At the PET-OMat-S (machine-learned potential) level, a neutral Zn vacancy (next to 1 Ti, 6 Zn and 7 Zr) in Zr5TiZn6 in Cmmm (36-atom cell, from the pure elements) shows a formation energy of 1.60 eV.

According to r²SCAN, the (100) surface of NbAsO5 in P4/n (6.6 Å film) has a surface energy of 1.01 J/m².

At the PBEsol level, Hg$_2$Cd$_2$MgS$_5$ in Imm2 shows a formation energy of -0.62 eV per atom.

At the HSE06 level, a Sn-for-In substitution (next to 3 P and 1 Sb) in GaIn$_3$P$_2$Sb$_2$ in P3m1 (8.33% Sn doping) shows a calculated gap between filled and empty levels of 0.000 eV.

At the PBEsol level, the (100) surface of Ni3GeSe4 in I-42m (13.4 Å film) shows a work function of 4.73 eV.

According to HSE06, the (100) surface plane of HgAg$_2$SiSe$_4$ in I$\bar{4}$2m (5.8 Å thick film) has a mean distance to the nearest neighbour of 2.359 Å, a distance between the film's outermost nuclei of 5.716 Å and a shortest distance between two atoms of 2.197 Å.

According to PBEsol, the (010) surface plane of TaCuRb$_2$Se$_4$ in Fddd (10.4 Å thick film) has a surface energy of 0.25 J/m².

According to LDA, an As-for-N substitution (site 2 of 3) in alpha-P$_3$N$_5$ in C2/c (substituted fraction x = 1/20) (remark: doubtful: it includes the strain energy of another functional's geometry) has a substitution energy of 4.19 eV.

According to r2SCAN+SOC, a neutral Li-on-Ti antisite defect in TiCu$_3$LiTe$_4$ in P$\bar{4}$3m (36-atom supercell, elemental reference states) (remark: doubtful: it includes the strain energy of another functional's geometry) has a formation energy of 1.98 eV.

In experiments on CuI (F-43m), the electron affinity is 3 eV. At the BLYP level, the (110) surface plane of marshite (CuI) (10.5 Å thick film) shows an electron affinity of 2.78 eV.

At the PET-MAD-S 1.6 (machine-learned potential) level, Cd2SnPbAs2Sb2 in C2 shows a bulk modulus of 46 GPa.

Experimentally, SnSe (orthorhombic (GeS-type, Pnma)) has an ionisation energy of 4.92 eV ((100) face, XPS secondary cut-off). At the HSE06 level, an isolated sheet of SnSe in P2$_1$/m (N = 2 layers) (remark: doubtful: the cells may differ in a second way, such as a distortion that only some of them made, so their differences needn't come from the stated change) shows an ionization potential of 4.72 eV.